Task: estimate the SevenNet-l3i5+D3(BJ) (machine-learned potential) result for PN2F5 (P1, triclinic) (remark: doubtful: it relaxed to a cell whose proportions differ from the given one's by over 8%).
Answer: bulk modulus 6 GPa

Q: What does rev-vdW-DF2 give for Ta2WMoAs4 (Amm2) (remark: doubtful: it includes the strain energy of another functional's geometry)?
A: The formation energy is -0.23 eV per atom.

Task: estimate the PBEsol result for Y5Pb2O12 (C2/m, monoclinic) (on the lattice of Y5Ge2O12).
Answer: lowest optical phonon at the zone centre (negative if imaginary) 44.89 cm⁻¹

Task: estimate the EAM (force field) result for ZrPd3Au2 (Cmmm) (-1% biaxial strain in the (001) plane) (remark: without LO-TO splitting).
Answer: highest zone-center phonon frequency 196 cm⁻¹

Task: estimate the HSE06 result for ordered In0.8Al0.2Sb (R3m, rhombohedral).
Answer: calculated band gap 0.61 eV

Q: What does vdW-DF-C09 give for ScNiAl2 (Cmcm)?
A: The formation energy is -0.67 eV per atom.

Task: estimate the PBEsol result for ordered CaCuSi0.5Ge0.5 (P-6m2, hexagonal) (on the lattice of Ca2Zn2SiGe).
Answer: mean distance to the nearest neighbour 2.673 Å and mean distance from the Cu site to its 3 nearest neighbours 2.435 Å

Q: What does r2SCAN+D3(BJ) give for CrB-type VB (Cmcm)?
A: The volume is 8.8 Å³ per atom.
Experiment gives it a volume of 9.43 Å³/atom (diffraction).